DFT results

Q: What does PBEsol give for Al<sub>2</sub>O<sub>5</sub>Ti in No. 36 (uniaxial strain ε = +3% along [010])?
A: The longest Ti bond length in the first coordination shell is 2.185 Å and the mean transverse strain ε<sub>trans</sub> is -0.732 %.

Task: estimate the PBEsol result for InNbO<sub>4</sub> in No. 115 (remark: doubtful).
Answer: average electron effective mass 0.68 m₀

Task: estimate the PET-OMAD-S (machine-learned potential) result for LaNaO<sub>6</sub>Ta<sub>2</sub> in No. 123 (-2% biaxial strain parallel to (110)).
Answer: energy relative to the unstrained structure 9.696 meV per atom and mean in-plane stress σ<sub>∥</sub> (positive = tensile) -6.355 GPa

Q: What does PBEsol give for CoSi in No. 59?
A: The net spin moment is 0.2 μB per atom.

Q: What does AM05 give for Cu<sub>4</sub>Ru in No. 166 (remark: doubtful: it includes the strain energy of another functional's geometry)?
A: The formation energy per atom is 0.1 eV atom⁻¹.

Q: What does MS2 give for CuPt-ordered GaInSb<sub>2</sub>?
A: The theoretical E<sub>g</sub> is 0.0 eV.
In experiments on Ga0.5In0.5Sb (alloy, F-43m), the band gap is 0.34 eV.

Q: What does GW (G₀W₀@PBE) give for AlAs<sub>3</sub>Ga<sub>2</sub> in No. 156?
A: The theoretical E<sub>g</sub> is 1.3 eV.

Task: estimate the LDA result for GeO<sub>4</sub>Si in No. 5 (-1.6% biaxial strain parallel to (001)).
Answer: volume per atom 15 Å³/atom

Q: What does LDA give for Ru2CaBaO6 in I-42m (using the SrCaRu2O6 cell parameters)?
A: The density of electronic states g(E) within roughly 0.2 eV on either side of the Fermi level is 0.779 states/eV per atom.

Q: What does MACE-MPA-0+D3(BJ) (machine-learned potential) give for Al<sub>8</sub>SSe<sub>7</sub> in No. 8 (remark: without LO-TO splitting)?
A: The ω<sub>max</sub>(Γ) is 434 cm-1.

Task: estimate the r2SCAN result for MoN<sub>2</sub>W in No. 164 (under 4 GPa pressure).
Answer: density of electronic states g(E) within roughly 0.2 eV on either side of the Fermi level 0.420 states/eV per atom and average band velocity magnitude at E<sub>F</sub> 7.704 10⁵ m/s

Task: estimate the r2SCAN result for Ba<sub>2</sub>Bi<sub>2</sub>O<sub>5</sub> in No. 14 (-1.2% biaxial strain parallel to (001)).
Answer: longest Bi bond length in the first coordination shell 2.466 Å and strain perpendicular to the (001) plane 1.163 %

Q: What does MACE-MPA-0+D3(BJ) (machine-learned potential) give for HfZr3O8 in C2/c?
A: The formation energy per atom is -3.6 eV atom⁻¹.

Task: estimate the MS2 result for Al<sub>6</sub>NbTa in No. 12.
Answer: density of electronic states g(E) within roughly 0.2 eV on either side of the Fermi level 0.123 states/eV per atom

Task: estimate the MACE-MPA-0 (machine-learned potential) result for Hf<sub>2</sub>O<sub>6</sub>PbSr in No. 121 (remark: without LO-TO splitting).
Answer: ω<sub>max</sub>(Γ) 766 cm-1

Task: estimate the PBE result for Fe<sub>2</sub>Ni<sub>5</sub> in No. 12 (+3% biaxial strain parallel to (001)).
Answer: density of electronic states g(E) within roughly 0.2 eV on either side of the Fermi level 1.068 states/eV per atom, degree of spin polarisation around E<sub>F</sub> -69.33 % and maximum atom-resolved spin moment 2.786 Bohr magnetons

Q: What does MACE-MPA-0 (machine-learned potential) give for C<sub>2</sub>Hf<sub>4</sub>PbZn in No. 187?
A: The second-order elastic constant C<sub>44</sub> is 74.49 GPa.

Task: estimate the SevenNet-0+D3(BJ) (machine-learned potential) result for AsFSrZn in No. 129.
Answer: formation energy per atom -1.9 eV atom⁻¹

Task: estimate the r2SCAN result for C54 Si<sub>2</sub>Ti in No. 70 (under 2.5 GPa pressure).
Answer: volume per atom 14 Å³/atom
As measured, Si2Ti (Fddd) at ambient pressure has a volume of 14.14 Å³/atom (diffraction).

Task: estimate the PBEsol result for Br<sub>4</sub>CsCuRb in No. 119.
Answer: lowest q = 0 optical phonon frequency ν<sub>opt</sub> (minus sign if imaginary) -39.54 cm-1

Task: estimate the PBE0@PBE result for HILi<sub>2</sub>O in No. 62 (strained +5.4% in shear between [100] and [010]).
Answer: theoretical E<sub>g</sub>^dir 6.108 eV

Q: What does LDA+SOC give for CdI2-type RhTe<sub>2</sub>?
A: The theoretical E<sub>g</sub> is 0.0 eV.
When RhTe2 (pyrite type, Pa-3) is measured, the band gap is 0 eV (a metal, no gap).

Q: What does PBEsol give for AsIn<sub>3</sub>Sb<sub>2</sub> in No. 44 (+1.5% biaxial strain parallel to (001)) (remark: without LO-TO splitting)?
A: The ω<sub>max</sub>(Γ) is 204 cm-1.

Q: What does r2SCAN0 give for BiNiO<sub>3</sub> in No. 161 (non-spin-polarized)?
A: The theoretical E<sub>g</sub> is 0.0 eV.
Experimentally, BiNiO3 (triclinic distorted perovskite, P-1) has a band gap of 1.1 eV (powder, soft X-ray emission and absorption).